{"formula": "PtS", "sg": "P42/m", "case": "Mg substituting for Pt (site 3 of 3), 1 in 16", "xc": "rVV10", "theoretical largest gap near EF [eV]": 0.336, "theoretical E_gap (HOMO-LUMO) [eV]": 0.336, "expt.": "undoped PtS (tetragonal, B17, P42/mmc): optical gap = 0.8 eV (polycrystal)"}
{"formula": "BaScSi", "sg": "P4/nmm", "case": "(100) surface, 9.5 Å film", "xc": "DFT-LDA", "D(E) averaged from about 0.2 eV below to about 0.2 eV above EF [states/eV per atom]": 1.202}
{"formula": "Sn5Ge5Si2", "sg": "Cm", "case": "neutral Si vacancy (site 2 of 2), 36-atom cell", "xc": "r2SCAN meta-GGA", "maximum host-atom displacement [Å]": 2.396}
{"formula": "TaPO5", "sg": "P4/nmm, #129", "xc": "DD-RSH-CAM", "theoretical largest gap near EF [eV]": 7.235, "theoretical E_gap (HOMO-LUMO) [eV]": 7.235}
{"formula": "(11-20)-oriented NiAs-type titanium(II) selenide surface", "case": "film 10.1 angstroms in thickness", "xc": "GGA-PBEsol", "D(E) averaged from about 0.2 eV below to about 0.2 eV above EF [states/eV per atom]": 0.803}
{"formula": "PtAl2 (platinum dialuminide)", "case": "(311)-oriented film, ~7 Å thick, outermost Al replaced by Ni", "xc": "HSE06 hybrid DFT", "D(E) averaged from about 0.2 eV below to about 0.2 eV above EF [states/eV per atom]": 0.292}
{"formula": "(100)-oriented Ba2HgAsBi surface", "sg": "Cmc21, #36", "case": "film 7.2 angstroms in thickness", "xc": "GGA-PBEsol", "mean nearest-neighbour distance [Å]": 2.966, "height difference between the highest and lowest nuclei in the film [Å]": 6.446, "min. internuclear distance [Å]": 2.546}
{"formula": "KMnF3 (potassium trifluoromanganate)", "sg": "P21/m, #11", "case": "(100) facet, film 8.8 angstroms in thickness", "xc": "HSEsol", "remark": "not the ground state", "IP [eV]": 5.57}
{"formula": "HfAuAl", "sg": "P63/mmc, #194", "xc": "PET-OMat-S (machine-learned potential)", "bulk modulus K [GPa]": 122}
{"formula": "Zr3S4Te2", "sg": "P3m1, #156", "case": "neutral zirconium vacancy (V_Zr) (site 2 of 3), 36-atom supercell", "xc": "r²SCAN+D3(BJ)", "remark": "doubtful: the cell, or its vacuum, may be too small for this result", "D(E) averaged from about 0.4 eV below to about 0.4 eV above EF [states/eV per atom]": 0.197}
{"formula": "Sr2OTe", "sg": "Cmcm", "case": "Br substituting for Te, 1 in 8", "xc": "r²SCAN+D4", "substitutional energy [eV]": 0.56}
{"formula": "Ga2Al6N6AsP", "sg": "Cm, #8", "xc": "r2SCAN meta-GGA", "ΔEf [eV per atom]": -0.95}
{"formula": "Sc4Pt2Ag", "sg": "R-3m, #166", "xc": "GGA-PBEsol", "ΔEf [eV per atom]": -0.81}
{"formula": "RuCo2Rh6", "sg": "Immm", "xc": "MACE-MPA-0 (machine-learned potential)", "ΔEf [eV per atom]": 0.07}
{"formula": "(001)-oriented rock-salt thorium(IV) carbide surface", "case": "film 5.3 angstroms in thickness", "xc": "r²SCAN+SOC", "WF [eV]": 2.60}
{"formula": "BiSbSeTe2", "sg": "R-3m, #166", "case": "two-dimensional crystal, 2 layers thick", "xc": "rVV10", "hole eff. mass (directional harmonic avg.) [m₀]": 0.232}
{"formula": "Fr3CsCuBr3", "sg": "Amm2, #38", "xc": "r2SCAN meta-GGA", "V/N [Å³/atom]": 51.4}
{"formula": "AuAg2In", "sg": "P-3m1, #164", "xc": "r²SCAN-L", "remark": "doubtful", "D(E) averaged from about 0.4 eV below to about 0.4 eV above EF [states/eV per atom]": 0.275}
{"formula": "β-zinc diphosphide", "case": "palladium substituting for phosphorus (Pd_P) (site 4 of 4), Pd doping level: 6.25%", "xc": "r²SCAN+D3(BJ)-ATM", "remark": "doubtful", "total magnetic moment per cell [μB]": 0.333, "maximum site-projected spin moment [μB]": 0.059}
{"formula": "(110)-oriented Ir2Ni5Ga surface", "sg": "Fmmm, #69", "case": "film 10.4 angstroms in thickness", "xc": "vdW-DF2", "theoretical Eg [eV]": 0.00}
{"formula": "AgCu3Al6", "sg": "P3m1, #156", "case": "mercury substituting for aluminum (Hg_Al) (site 2 of 6), site fraction 1/18", "xc": "PET-OMat-S (machine-learned potential)", "substitutional energy [eV]": 0.33}
{"formula": "Ni9Ge2As", "sg": "P4/mmm, #123", "case": "neutral arsenic vacancy (V_As), supercell size: 48 atoms, reference: pure elements", "xc": "BEEF-vdW", "remark": "doubtful: it includes the strain energy of another functional's geometry", "formation energy [eV]": 1.71}
{"formula": "Zr6AlAs2", "case": "(10-10) film, about 13 Å thick (on the ordered crystal's own axes)", "xc": "HSE06 hybrid DFT", "D(E) averaged from about 0.2 eV below to about 0.2 eV above EF [states/eV per atom]": 0.588}
{"formula": "AuGa", "sg": "Pnma, #62", "xc": "GGA-PBEsol", "V/N [Å³/atom]": 17.3, "expt.": "volume = 17.14 Å³/atom (diffraction)"}
{"formula": "(001)-oriented Ca4YSe5 surface", "sg": "I4/mmm, #139", "case": "film 14.6 angstroms in thickness", "xc": "r2SCAN meta-GGA", "surface formation energy [J m-2]": 0.44}
{"formula": "U2Ir2Sn", "sg": "P4/mbm, #127", "xc": "HISS", "D(E) averaged from about 0.4 eV below to about 0.4 eV above EF [states/eV per atom]": 0.437, "spin polarisation of the electronic states near the Fermi level [%]": 11.17, "maximum site-projected spin moment [μB]": 1.934}
{"formula": "Rh2CuSi", "sg": "P4/mmm, #123", "case": "neutral helium interstitial (He_i), supercell size: 32 atoms, reference: pure elements", "xc": "GGA-PBEsol", "formation energy [eV]": 4.07}
{"formula": "La2YAlO6", "sg": "R-3, #148", "case": "calcium substituting for yttrium (Ca_Y), site fraction 1/4", "xc": "AM05", "remark": "doubtful", "total magnetic moment per cell [μB]": 0.009, "maximum site-projected spin moment [μB]": 0.001}
{"formula": "Pt4In", "case": "(100) film, about 9 Å thick ({310} on the underlying cubic axes), with Ni for the outermost Pt", "xc": "GGA-PBEsol", "WF [eV]": 4.79}
{"formula": "CoGe2 (cobalt digermanide)", "sg": "I4/mcm, #140", "case": "(101) facet, film 9.4 angstroms in thickness", "xc": "HSE06 hybrid DFT", "remark": "doubtful: it includes the strain energy of another functional's geometry", "surface formation energy [J m-2]": 1.06}
{"formula": "Ti4CuGa5", "sg": "P4/m", "case": "(110) surface, 13.1 Å film", "xc": "r²SCAN+D3(BJ)-ATM", "D(E) averaged from about 0.2 eV below to about 0.2 eV above EF [states/eV per atom]": 0.674}
{"formula": "Cu2GeS3", "sg": "Imm2", "case": "(100) surface, 9.4 Å film", "xc": "HSE06 hybrid DFT", "electron affinity (EA) [eV]": 4.81}